Simulation summary

r2SCAN gives V2Fe2Co3 (R3m, #160) a density of states within about 0.2 eV of the Fermi energy of 0.992 states/eV per atom, a spin polarisation in the vicinity of the Fermi level of -31.63 % and a maximum atom-resolved spin moment of 2.922 μ_B. optB86b-vdW+SOC predicts that WCo2Pt (P4/mmm, #123) (remark: doubtful: the average over energy may be far from the value at the Fermi level itself, and can even change the other way) has a density of states within about 0.2 eV of the Fermi energy of 0.928 states/eV per atom. r2SCAN gives La4Pt2Pd2As3P (C2, #5) ((001)-plane biaxial strain: -1%) a distance from As to its farthest first-shell neighbor of 2.528 angstrom and a (001) out-of-plane strain of 0.782 %. r2SCAN gives Ba2MnWO6 (barium manganese tungstate) (I4/mmm, #139) (remark: not the ground state; doubtful: it includes the strain energy of another functional's geometry) a formation energy per atom of -2.82 eV atom⁻¹. PET-OMat-S (machine-learned potential) gives Na2IrF6 (P-31m) (at 2.5 GPa) a cell volume per atom of 13.3 A^3/atom. MACE-MPA-0 (machine-learned potential) predicts that MnPd6Au2 (C2/m) has a modulus of rigidity (Hill average) of 46.91 GPa, a VRH Young's modulus of 126.7 GPa, a polycrystalline Poisson's ratio ν (Hill average) of 0.350, a polycrystalline longitudinal elastic wave velocity v_l of 4.029 km s⁻¹, a transverse elastic wave velocity in the polycrystal of 1.933 km s⁻¹ and a Θ_D (elastic) of 256.9 K. r2SCAN gives Cr6FeCoB4 (Amm2, #38) ((001)-plane biaxial strain: -1.6%) a cell volume per atom of 8.8 A^3/atom. PET-MAD-S 1.6 (machine-learned potential) predicts that MgRuAl (Amm2, #38) has a bulk modulus B_0 of 117 GPa. OFR2 predicts that L12 Fe3Pt (Pm-3m, #221) ((111)-plane biaxial strain: -0.5%) has a calculated band gap of 0.00 eV. SevenNet-l3i5 (machine-learned potential) gives HfTiNi2Si2 (Amm2, #38) (remark: doubtful: it relaxed to a cell whose proportions differ from the given one's by over 8%) a formation energy per atom of -0.48 eV atom⁻¹. WC predicts that Mn12Si5 (R32, #155) has a magnetization M of 1.64 μB/atom. PET-OMat-S (machine-learned potential) gives KReBr6 (R-3) (-2% biaxial strain in the (0001) plane) an E(ε) − E(0) of 1.306 meV atom⁻¹ and a half-trace of the in-plane stress tensor (compression negative) of -0.305 GPa. revTPSS predicts that SrMoPO2 (P4/mmm, #123) has a density of states within about 0.2 eV of the Fermi energy of 0.324 states/eV per atom. r2SCAN+rVV10 gives PbCdSe2 (Pmmn, #59) (remark: without LO-TO splitting) a highest phonon wavenumber at q = 0 (without LO–TO splitting) of 203 cm^-1. LDA (VWN) predicts that YLu5Ru4Ni2 (I4/mmm) has a density of states within about 0.4 eV of the Fermi energy of 0.579 states/eV per atom. PBEsol gives B2 AgSc ((001)-plane biaxial strain: -1%) a density of states within about 0.2 eV of the Fermi energy of 0.861 states/eV per atom, a Fermi-surface average of v_F of 4.317 10⁵ m/s, an E(ε) − E(0) of 0.432 meV atom⁻¹ and a half-trace of the in-plane stress tensor (compression negative) of -0.575 GPa. r2SCAN gives Cu2ZnGeS2Te2 (C2, #5) ((001)-plane biaxial strain: +1.2%) a calculated band gap of 0.31 eV. PET-OMat-S (machine-learned potential) predicts that NiRhCu6 (P4/mmm) has a lowest zone-center optical phonon frequency (negative if imaginary) of 109.4 cm^-1. LDA+SOC gives TaP2 (tantalum diphosphide) (P6/mmm, #191) a density of states within about 0.2 eV of the Fermi energy of 0.661 states/eV per atom and a Fermi-surface average of v_F of 6.528 10⁵ m/s. HSE06 gives LiCdInSe3 (Cm, #8) ((010)-plane biaxial strain: +1%) a cell volume per atom of 27.5 A^3/atom. PET-OMat-S (machine-learned potential) gives Cs2PuCl6 (dicesium hexachloroplutonate) (P-3m1, #164) a cell volume per atom of 35.2 A^3/atom. In the lab, Cs2PuCl6 (P-3m1) shows a volume of 32.26 Å³/atom (diffraction). SOGGA predicts that HfZr2CoNi2Al3 (Amm2, #38) ((001)-plane biaxial strain: +1%) has a density of states within about 0.2 eV of the Fermi energy of 0.707 states/eV per atom, an E(ε) − E(0) of 2.047 meV atom⁻¹ and a half-trace of the in-plane stress tensor (compression negative) of 2.250 GPa. AM05 predicts that LiCu2TaSeS3 (Ima2, #46) (remark: doubtful: it includes the strain energy of another functional's geometry) has a total energy with respect to the Cm-ordered phase of 1.665 meV atom⁻¹. r2SCAN+D3(BJ) predicts that Ta6Te3S (Amm2, #38) has a cell volume per atom of 21.4 A^3/atom. HSE06+D3(BJ) gives PtTaS2Te2 (P3m1, #156) (remark: doubtful: it includes the strain energy of another functional's geometry) a formation energy per atom of -0.54 eV atom⁻¹. SevenNet-0 (machine-learned potential) gives Ag2InGaSe4 (P-3m1) an elastic modulus C11 of 47.03 GPa, an elastic modulus C12 of 31.59 GPa, an elastic modulus C13 of 33.24 GPa, an elastic modulus C33 of 168.6 GPa and an elastic modulus C44 of -3.26 GPa. r2SCAN+SOC predicts that Ta2Si (ditantalum silicide) (I4/mcm, #140) (+2.4% uniaxial strain parallel to [110]) has a density of states within about 0.2 eV of the Fermi energy of 0.418 states/eV per atom, an E(ε) − E(0) of 9.623 meV atom⁻¹ and a uniaxial normal stress (compression negative) of 7.883 GPa. r2SCAN+D3(BJ) gives Al2InGaSe2S2 (Cm, #8) (Cm atomic arrangement with 67% mixed pairs) a formation energy per atom of -0.79 eV atom⁻¹. rVV10 gives TaSn3SSe7 (P3m1) a bulk modulus B_0 of 36 GPa. N12 gives TiNiCo6 (P4/mmm, #123) (P4/mmm atomic arrangement with 67% mixed pairs) (remark: doubtful: it includes the strain energy of another functional's geometry) a total energy with respect to the Fm-3m-ordered phase of -10.38 meV atom⁻¹. PET-OMat-S (machine-learned potential) predicts that Al2B2PAs3 (Cm, #8) has a modulus of rigidity (Hill average) of 55.71 GPa, a VRH Young's modulus of 139.4 GPa, a polycrystalline Poisson's ratio ν (Hill average) of 0.251, an empirical Vickers hardness estimate of 8.413 GPa, a polycrystalline longitudinal elastic wave velocity v_l of 6.600 km s⁻¹ and a transverse elastic wave velocity in the polycrystal of 3.804 km s⁻¹. r2SCAN+D3(BJ) predicts that CFN (Imm2, #44) (remark: doubtful) has a m_h* (harmonic average over directions) of 4.133 m_0.